Simulation summary

Crystal, Space group, Case, Theory, Remark, Result, measured
Ruddlesden-Popper Sr2ZrO4(001) slab, -, -, r²SCAN, -, surface energy γ 0.92 J/m², -
CrBe4Al, P-3m1, -, r²SCAN, -, maximum local magnetic moment 2.39 Bohr magnetons; spontaneous magnetization 0.00 T; magnitude of the spin polarization at the Fermi level 0.00 %; FM stabilisation energy against the most favourable competing order -173 meV per magnetic atom, -
Mg3NiO4, Pm-3m, -, "harmonic phonons (r²SCAN+U, with PBEsol+U's Born charges)", -, "minimum Γ-point optical phonon frequency using r2SCAN with a Hubbard U correction (imaginary modes negative) 226 cm⁻¹; ω_max(Γ) (r2SCAN+U, no LO-TO splitting) 537 cm⁻¹; lowest vibrational frequency among modes that double the unit cell (r2SCAN with Hubbard U, negative for an unstable mode) 170 cm⁻¹; lowest phonon frequency ω_min in r2SCAN+U (negative if imaginary, otherwise set to 0) 0 cm⁻¹; upper limit of the r²SCAN+U phonon spectrum 660 cm⁻¹; ⟨ω_ph⟩ (r2SCAN+U) 381 cm⁻¹", -
CaC2O4, Pmna, -, HSE06, -, calculated E_g 4.93 eV, -
Sc2GaS, Cmcm, -, r²SCAN, -, magnetic moment 0.00 μ_B/atom, -
La2O2Te, I4/mmm, spin polarisation off, r²SCAN, -, average volume per atom 22.5 A^3/atom, La2O2Te (I4/mmm): volume = 22.26 Å³/atom (diffraction)
Pr4Cu3Bi8, P-4m2, -, r²SCAN, 4f moments left out, magnetic moment 0.00 μ_B/atom, -
ZrIn(211) slab, P4/mmm, -, r²SCAN+rVV10, -, work function φ 3.91 eV, -
PbGa2Te2Se2, Pccn, spin polarisation off, HSEsol, -, calculated minimum direct band gap 1.96 eV; theoretical density 6.27 g/cm³, -
Zn3Mo2O9, P21/m, Na interstitial (Na_{i}), "the study of a defect (r²SCAN, against HSE06's band edges, with one trapped carrier's self-interaction removed)", -, ΔH_f of the defect at E_F = E_VBM + E_g/2 in its most favorable growth limit 0.12 eV; interstitial formation energy at mid-gap (elemental reference) -2.33 eV, -
Sn7TaW8O32, P1, -, r²SCAN, -, maximum local magnetic moment 0.13 Bohr magnetons; spontaneous magnetization 0.01 T; magnitude of the spin polarization at the Fermi level 34 %; FM stabilisation energy against the most favourable competing order 14 meV per magnetic atom, -
Re4As6Se3(02-21) slab, R3m, -, r²SCAN+rVV10, -, surface energy γ 1.27 J/m², -